formula, space group, case, theory, remark, result, measured
Ba4GeTe2 (101), #122, -, r2SCAN+rVV10, -, γ_surf 0.60 J/m², -
RbW2O4F5, C2/m, -, HSE06+D3, -, calculated minimum direct band gap 5.61 eV; bandgap calculated with spin–orbit coupling (SOC) 4.40 eV; calculated density 5.51 g/cm^3; signed distance to the hull of all other phases (positive above) 17 meV/atom, -
Ca3TeO6, #206, spin-unpolarized, r2SCAN+rVV10, -, atomic volume 13.8 Å³ per atom, -
Mg2Be17 (21-31), #166, -, r2SCAN, -, γ_surf 1.83 J/m², -
Sc4Zr2Nb4GeC8, #10, -, revTPSS, -, atomic volume 13.7 Å³ per atom, -
GaAl2N3, #9, H_i, r2SCAN, -, binding energy E_b of one inserted H atom -2.94 eV; relaxation volume of one H interstitial 7.9 Å3; H-induced change in net cell magnetic moment (one atom added) 1 μB, -
CrTi23O48, P1, -, r2SCAN+U, -, atomic volume 11.9 Å³ per atom, -
BaSr3B8S16, #16, -, r2SCAN, -, modulus of rigidity (G) 26 GPa; Young's modulus E 67 GPa, -
Th3MnSi5, #43, neutral V_Mn, r2SCAN, -, vacancy-induced Δμ_tot 2.93 μB, -
Li7AlNb2O10 (001), #2, -, r2SCAN, -, ionization energy 6.25 eV, -
Sc5As4Te, Immm, (010) surface, r2SCAN, "on (010), N next to Sc, H to As and Sc", activation barrier E_a for NH3(ads) dissociation calculated with the r2SCAN functional 1.60 eV; activation barrier E_a for dissociative adsorption of NH3(g) calculated with the r2SCAN functional 0.46 eV; DFT-r2SCAN energy of side-by-side NH3 dissociation products 0.42 eV; TS energy for NH3 bond scission calculated with the r2SCAN meta-GGA 0.46 eV, -
Y2WO6, P2/c, -, r2SCAN, -, atomic volume 12.4 Å³ per atom, Y2WO6 (P212121): volume = 12.98 Å³/atom (diffraction)
Nd3Cu4Ge4, #71, -, r2SCAN, -, heat of formation -0.66 eV/atom, -
HfZr2Cl6, #8, -, r2SCAN+rVV10, -, calculated density 5.00 g/cm^3; signed distance to the hull of all other phases (positive above) 1 meV/atom; cohesive energy 4.92 eV/atom, -
Li2MgNi, F-43m, -, r2SCAN, -, atomic volume 14.8 Å³ per atom, -
Y4Ta12O35S, #8, -, r2SCANh, -, heat of formation -3.23 eV/atom, -
Fe2O3, #206, -, "r2SCAN+U, for its lowest face", -, surface energy γ 0.98 J/m², -
Ag2Cd2P3S9, C2, -, HSE06, -, net spin moment 0.00 μB/atom, -
1T-CrTe2, P-3m1, -, r2SCAN+rVV10, the magnetic order is undecided, net spin moment 0.85 μB/atom, saturation moment per atom = 0.7 μB (magnetisation)
MgCdAs4 (135), #22, -, r2SCAN, may be polar, γ_surf 0.60 J/m², -
KNa3Pt4As4S8, P1, "(001) surface, against: InP", r2SCAN+rVV10, from the mean of two faces 0.4 eV apart, IE (semilocal DFT) 4.73 eV; EA (semi-local DFT) 2.82 eV, -
Ce2ZrO6, #68, "ion: Cu, by: interstitial, directions: 1", "r2SCAN (on a learned potential's structures, which DFT didn't relax again where its forces were small, with any size correction from that potential's own relaxations)", here with no correction for the supercell's size, migration energy E_m of Cu_i along the easiest route 1.43 eV, -
Tb6HgSe4, Cmcm, -, r2SCAN+rVV10, -, calculated density 8.73 g/cm^3; signed distance to the hull of all other phases (positive above) -5 meV/atom; DOS(E_F) 0.57 per eV per atom, -
Ni2Pt2Zn3Ge, #123, -, r2SCAN, -, atomic volume 13.1 Å³ per atom, -
SrBi2O4, #139, -, r2SCAN+rVV10, -, heat of formation -1.83 eV/atom, -
LaCo4AlO3N, #99, -, r2SCAN, -, heat of formation -1.46 eV/atom, -
Ti2TcFe, #123, -, r2SCAN, -, bulk modulus 161 GPa, -
Li5Al3Se6Br2, #217, -, r2SCAN+rVV10, -, heat of formation -1.36 eV/atom, -
MoGa2, P6222, (0001) surface, r2SCAN, perhaps lowered by a distortion, γ_surf 1.26 J/m², -
Ba3SiO, Cmcm, -, r2SCAN+rVV10, -, calculated minimum direct band gap 0.55 eV, -
ScAl2Ge2, #164, -, r2SCAN, -, atomic volume 19.1 Å³ per atom, -
Ba4Bi2Te, #122, neutral V_Te, r2SCAN+rVV10, -, vacancy-induced Δμ_tot 0.00 μB, -